{"formula": "Cd₂Bi", "sg": "P6₃/mmc", "case": "pressurized to 6 GPa", "xc": "DFT (PBE)", "density of states within about 0.2 eV of the Fermi level [states/eV per atom]": 0.439}
{"formula": "GaB₂N₂P", "sg": "Cm", "xc": "rev-vdW-DF2", "shortest distance from Ga to its first shell of neighbours [Å]": 1.839, "longest distance from Ga to its first shell of neighbours [Å]": 1.844}
{"formula": "ZrPd₂NiGe₄", "sg": "Pm", "xc": "DFT (LDA)", "density of states within about 0.2 eV of the Fermi level [states/eV per atom]": 0.485}
{"formula": "FePI", "sg": "Pmn2₁", "case": "ε_[010] = -2%, uniaxial", "xc": "DFT (r2SCAN)", "volume [Å³ per atom]": 18}
{"formula": "Ca₃BiTaO₇", "sg": "I4mm", "xc": "DFT (PBE)", "density [g/cm³]": 4.929, "mean distance to the nearest neighbour [Å]": 2.109, "lattice constant a [Å]": 3.877, "lattice constant c [Å]": 27.89, "mean distance from the Ta site to its 6 nearest neighbours [Å]": 1.967}
{"formula": "Ta₃VN₄O₄", "sg": "Cm", "xc": "RPBE", "calculated band gap [eV]": 1.2}
{"formula": "ScTe", "sg": "F-43m", "xc": "DFT (PBE)", "density of states within about 0.2 eV of the Fermi level [states/eV per atom]": 0.867, "mean Fermi velocity [10⁵ m/s]": 3.418}
{"formula": "WMoSe4", "sg": "P-6m2", "case": "-1.6% biaxial strain in the (0001) plane", "xc": "TASK", "calculated smallest direct gap [eV]": 1.674, "measured": "unstrained WMoSe4 (alloy, P63/mmc): smallest direct gap = 1.6 eV (80 K, reflectance)"}
{"formula": "rhombohedral GeSe", "xc": "rev-vdW-DF2", "volume [Å³ per atom]": 23, "measured": "GeSe (Pnma): volume = 22.91 Å³/atom (diffraction)"}
{"formula": "Cu₄CdZnSn₂S₈", "sg": "P4̄2m", "xc": "r²SCANh", "calculated smallest direct gap [eV]": 0.985}
{"formula": "SnGeSi4", "sg": "P3m1", "case": "+1.5% uniaxial strain along [1-100]", "xc": "GFN1-xTB (tight binding)", "remark": "without LO-TO splitting", "highest zone-center phonon [cm⁻¹]": 420}
{"formula": "MgCd₂ZnS₄", "sg": "P3m1", "case": "ε_[112̄0] = -2.4%, uniaxial", "xc": "HSE06@PBE", "calculated smallest direct gap [eV]": 2.558}
{"formula": "zinc-blende ZnS", "sg": "F4̄3m", "case": "ε_[111] = +1.6%, uniaxial", "xc": "GW (G0W0 from PBE)", "calculated band gap [eV]": 3.2, "measured": "unstrained ZnS (cubic, F-43m): band gap = 3.68 eV (298 K)"}
{"formula": "Mn₆Ni₂CN", "sg": "P4/mmm", "xc": "DFT (PBE)", "magnetic moment [μB per atom]": 1.7}
{"formula": "LiY₂Al", "sg": "Fm3̄m", "xc": "DFT (PBE)", "density of states within about 0.2 eV of the Fermi level [states/eV per atom]": 0.830, "mean Fermi velocity [10⁵ m/s]": 2.303}
{"formula": "CsAuTe", "sg": "Pmma", "xc": "DFT (PBEsol)", "lowest optical phonon at the zone centre (negative if imaginary) [cm⁻¹]": 36.50}
{"formula": "anti-CdI2-type Ag₂F", "xc": "PBE+SOC", "remark": "without LO-TO splitting", "highest zone-center phonon [cm⁻¹]": 253}
{"formula": "Magnéli phase V₅O₉", "case": "(001) biaxial strain, ε = +0.8%", "xc": "PET-OMat-S (machine-learned potential)", "energy relative to the unstrained cell [meV/atom]": 1.386, "mean in-plane stress, positive in tension [GPa]": 2.619}
{"formula": "GeZrO₄", "sg": "P4̄m2", "xc": "DFT (PBE)", "remark": "doubtful", "hole mass (harmonic mean over directions) [m_e]": 1.547}
{"formula": "PbP", "sg": "P4/mmm", "xc": "r²SCAN+D3(BJ)", "volume [Å³ per atom]": 25}
{"formula": "CoZnO₂", "sg": "R3̄m", "case": "relaxed from R3̄m", "xc": "DFT (r2SCAN)", "remark": "not the ground state; doubtful: it includes the strain energy of another functional's geometry", "energy relative to the P3m1 structure [meV/atom]": 61.67}
{"formula": "Mn₂GaAlPb₂", "sg": "P4mm", "xc": "DFT (PBEsol)", "magnetic moment [μB per atom]": 0.8}
{"formula": "PtNiTe₂", "sg": "R3m", "case": "+2.25% (0001) biaxial strain, out-of-plane dimension fixed", "xc": "DFT (LDA)", "density of states within about 0.2 eV of the Fermi level [states/eV per atom]": 0.565, "mean Fermi velocity [10⁵ m/s]": 6.123, "energy relative to the unstrained cell [meV/atom]": 13.88, "mean in-plane stress, positive in tension [GPa]": 4.619}
{"formula": "KLaTi₂O₆", "sg": "Amm2", "xc": "DFT (PBE)", "electron effective mass [electron masses]": 1.00}